Computed values

## HfCrCN (space group P3m1)
DFT-PBEsol results
heat of formation: -0.53 eV/atom

## W2NbCN2 (space group P3m1)
DFT (LDA) results
remark: doubtful: it includes the strain energy of another functional's geometry
heat of formation: -0.73 eV/atom

## 2H-SiC, ε_biax = -1% in the (0001) plane
Tersoff (force field) results
volume per atom: 9.9 Å^3/atom
measured: unstrained SiC (P63mc): volume 10.34 Å³/atom (diffraction)

## TaNbW2S8 (space group Cmmm), under +1.5% shear between [001] and [100]
DFT (LDA) results
computed bandgap: 0.00 eV

## BaCuSb (space group P6_3/mmc), pressure: 1 GPa
MACE-MPA-0 (machine-learned potential) results
volume per atom: 28.7 Å^3/atom

## Hf3Ta (space group Pmm2)
DFT-r2SCAN results
electronic density of states near the Fermi level (within about 0.2 eV): 0.996 states/eV per atom
average band velocity magnitude at EF: 3.257 10⁵ m/s

## Mg2Zn2S3Se (space group P3m1)
DFT-PBEsol results
hole effective mass (harmonic mean over directions): 0.411 mₑ
Hill shear modulus: 23.12 GPa
Hill-averaged Young's modulus: 61.86 GPa
C11: 97.89 GPa
C12: 51.03 GPa

## PbSrHf2O6 (space group P4/mmm)
HSE06@PBE results
computed bandgap: 4.53 eV

## ordered Ge0.5Si0.5O2 (space group P2_1), ε_biax = +1% in the (001) plane
DFT-PBEsol results
me*: 0.54 mₑ

## Y2SSe2 (space group P-6m2), ε_biax = +2% in the (0001) plane
SCAN results
computed bandgap: 1.24 eV

## Zr2Ni2ZnGe (space group Amm2), +1% [010] uniaxial strain
DFT-PBE results
computed bandgap: 0.00 eV

## InGaAl2As3Sb (space group P21), at 3 GPa
DFT-PBEsol results
volume per atom: 24.4 Å^3/atom

## ZrWTi2N4 (space group P-3m1)
PET-OMat-S (machine-learned potential) results
bulk modulus B: 264 GPa

## NaP2SbSe6 (space group C2)
DFT (LDA) results
remark: doubtful
me*: 0.72 mₑ

## CdAl2S4 (space group Fd-3m), with the lattice vectors of ZnAl2S4
DFT-PBEsol results
bulk modulus B: 124 GPa
measured: unstrained CdAl2S4 (I-4): bulk modulus 41.2 GPa (powder, 300 K, synchrotron X-ray diffraction in a diamond anvil cell)

## Zn3SSe2 (space group P3m1)
DFT-PBEsol results
me*: 0.12 mₑ

## cubic Ag2O
DFT-PBE results
remark: doubtful
longitudinal sound velocity vl (polycrystalline): 3.292 km/s
transverse wave speed cT in a polycrystalline solid: 0.393 km/s
Debye temperature ΘD from the average sound velocity: 50.32 K
measured: Debye temperature 90 K

## SrCaTa2O6 (space group I-42m)
MACE-MPA-0 (machine-learned potential) results
volume per atom: 13.0 Å^3/atom

## ScNi2Cu4 (space group Pnma)
DFT-PBE results
heat of formation: -0.15 eV/atom

## NiCu4 (space group C2/m), ε_biax = +3% in the (001) plane
DFT-PBE results
electronic density of states near the Fermi level (within about 0.2 eV): 0.471 states/eV per atom
E_strained − E_unstrained: 9.718 meV atom⁻¹
average in-plane stress (σxx + σyy)/2 (tensile > 0): 4.002 GPa

## ZnSiO3 (space group R32)
rigid-ion Morse (force field) results
C44: 44.21 GPa

## YLaAl2O6 (space group P2_1/c), with the lattice vectors of YLuAl2O6
DFT-PBEsol results
me*: 0.49 mₑ

## Au2HgPb (space group P-6m2), pressure: 0.5 GPa
rSCAN results
electronic density of states near the Fermi level (within about 0.4 eV): 0.339 states/eV per atom

## Ca2OF2 (space group Cmmm)
DFT-PBEsol results
frequency of the lowest Γ-point optical mode (negative values denote imaginary frequencies): 45.53 cm⁻¹

## ZrVP (space group Pnma), -0.5% biaxial strain in the (100) plane
SevenNet-l3i5 (machine-learned potential) results
volume per atom: 15.3 Å^3/atom
measured: unstrained ZrVP (Pnma): volume 15.39 Å³/atom (diffraction)

## Ni2AsBr (space group P-6m2), pressure: 10 GPa
WC results
electronic density of states near the Fermi level (within about 0.2 eV): 0.520 states/eV per atom
average band velocity magnitude at EF: 4.116 10⁵ m/s

## In6N5P (space group P3m1)
PET-OMAD-S (machine-learned potential) results
remark: without LO-TO splitting
ω_max(Γ): 557 cm⁻¹

## MnPtNi6 (space group P4/mmm)
DFT-PBEsol results
heat of formation: -0.05 eV/atom

## Ruddlesden-Popper Sr2ZrO4 (space group I4/mmm)
revPBE results
computed bandgap: 3.24 eV

## Ti3Se2Te4 (space group P3m1), +3% [11-20] uniaxial strain
PBE+D3(BJ) results
⟨ε⊥⟩: -0.708 %

## alpha-WP2, +3% strain along the [010] axis, no transverse cell relaxation
PET-MAD-S 1.6 (machine-learned potential) results
E_strained − E_unstrained: 9.691 meV atom⁻¹
uniaxial stress σ (positive in tension): 6.578 GPa

## CaCdF4 (space group R-3m), (10-10) plane strained biaxially by +2.25%, remaining dimensions unchanged
PET-OMat-S (machine-learned potential) results
E_strained − E_unstrained: 7.971 meV atom⁻¹
average in-plane stress (σxx + σyy)/2 (tensile > 0): 3.862 GPa